DFT results

According to GGA-PBEsol, monoclinic Ge2TeSe [Pm, no. 6] has a mean atomic volume of 24.3 Å^3/atom.

According to GGA-PBEsol, a B substitutional on C in trigonal Hf3CN2 [P-3m1, no. 164] (1 in 4) has a substitutional energy of 1.03 eV.

According to PET-OMat-S (machine-learned potential), AuCu3-type LaPd3 has a mean atomic volume of 18.9 Å^3/atom. As measured, it has a volume of 18.85 Å³/atom (diffraction).

According to GGA-PBE, a film with its surfaces parallel to the (100) planes of BaAl4 (about 9 Å thick, with Pb for the outermost Al) has a WF of 3.43 eV.

At the GGA-PBE level, the (001) surface of AgAsO2 [C2] (12.6 Å film) shows an ionization energy of 5.06 eV.

According to optB88-vdW, monoclinic YInGa2Al2N6 [Cm, no. 8] (remark: doubtful: it includes the strain energy of another functional's geometry) has an energy of mixing ΔE_mix (reference states: InGaAlN3 and YGaAlN3, both in space group Cm) of 5.353 meV atom⁻¹.

According to LDA, a neutral P vacancy in zinc-blende AlP [F-43m] (32-atom cell) (remark: doubtful: the moment doesn't fit the electron count, so bands are partly filled on this k-mesh) has a calculated widest band gap in the vicinity of the Fermi level of 1.458 eV and a calculated occupied-unoccupied gap of 0.000 eV. When undoped AlP (zincblende, F-43m) is measured, the band gap is 2.52 eV (300 K, indirect).

According to GGA-PBE, the monoclinic Fe2Co5(100) surface [C2/m, no. 12] (3.9 Å film) has a magnetic moment of 2.11 μB/atom.